Computed values

Formula  Space group  Case  Theory  Remark  Result  experiment
Cu3ZnSSe3  Pm  -  PBE  -  density of states within about 0.2 eV of the Fermi energy 0.752 states/eV per atom  -
MoWN<sub>2</sub>  Pmm2  -  revTPSS  doubtful: the average over energy may be far from the value at the Fermi level itself, and can even change the other way  density of states within about 0.2 eV of the Fermi energy 0.523 states/eV per atom  -
HfZrN2  P-3m1  -  LAK  doubtful  density of states within about 0.2 eV of the Fermi energy 0.274 states/eV per atom  -
Pt  Fm-3m  -  BLYP  -  density of states within about 0.2 eV of the Fermi energy 2.064 states/eV per atom; Fermi velocity averaged over the Fermi surface 3.646 10⁵ m/s; shear modulus (VRH average) 31.86 GPa; isotropic Young's modulus in the Voigt–Reuss–Hill (VRH) scheme 90.62 GPa; elastic stiffness c11 222.6 GPa; elastic stiffness c12 179.8 GPa  shear modulus = 61 GPa (fcc), Young's modulus = 171 GPa (fcc, 293 K, static), C11 = 346.7 GPa (cubic, single crystal), C12 = 251 GPa (cubic, single crystal, 298 K)
MnInO<sub>3</sub>  P6<sub>3</sub>/mmc  (0001) biaxial strain, ε = -1.6%  LDA  not the ground state  density of states within about 0.2 eV of the Fermi energy 0.176 states/eV per atom; spin polarization near the Fermi level 8.11 %; largest atomic spin magnetic moment 3.610 μB  unstrained MnInO3 (hexagonal manganite, P63cm): ordered moment = 3.25 μB (for Mn, 1.5 K, neutron powder diffraction)
fcc Ni  -  -  r²SCAN  -  density of states within about 0.2 eV of the Fermi energy 1.263 states/eV per atom; Fermi velocity averaged over the Fermi surface 3.458 10⁵ m/s; spin polarization near the Fermi level -77.82 %; largest atomic spin magnetic moment 0.766 μB  ordered moment = 0.62 μB (for Ni, neutron scattering)
Zr2CdP2  P4mm  at 10 GPa  PBEsol  -  density of states within about 0.2 eV of the Fermi energy 0.591 states/eV per atom  -
ω-Zr  P6/mmm  -  PBE  -  density of states within about 0.2 eV of the Fermi energy 0.946 states/eV per atom; Fermi velocity averaged over the Fermi surface 3.469 10⁵ m/s  -
AlTi<sub>4</sub>SiC<sub>2</sub>  Pm  at p = 15 GPa  PBE  -  density of states within about 0.2 eV of the Fermi energy 0.394 states/eV per atom  -
Ru<sub>2</sub>NbMo  P4/mmm  -  PBE  -  density of states within about 0.2 eV of the Fermi energy 1.147 states/eV per atom; Fermi velocity averaged over the Fermi surface 5.087 10⁵ m/s  -
Co2Cu3  R-3m  +1% biaxial strain in the (0001) plane, other dimensions held  PBE  -  density of states within about 0.2 eV of the Fermi energy 0.876 states/eV per atom; spin polarization near the Fermi level -61.75 %; largest atomic spin magnetic moment 1.681 μB; strain energy E<sub>s</sub> 3.020 meV atom⁻¹; direction-averaged in-plane stress σ<sub>ip</sub> (positive for tension) 4.001 GPa  -
HfMoS3Te  P3m1  -  rev-vdW-DF2  -  density of states within about 0.2 eV of the Fermi energy 0.531 states/eV per atom  -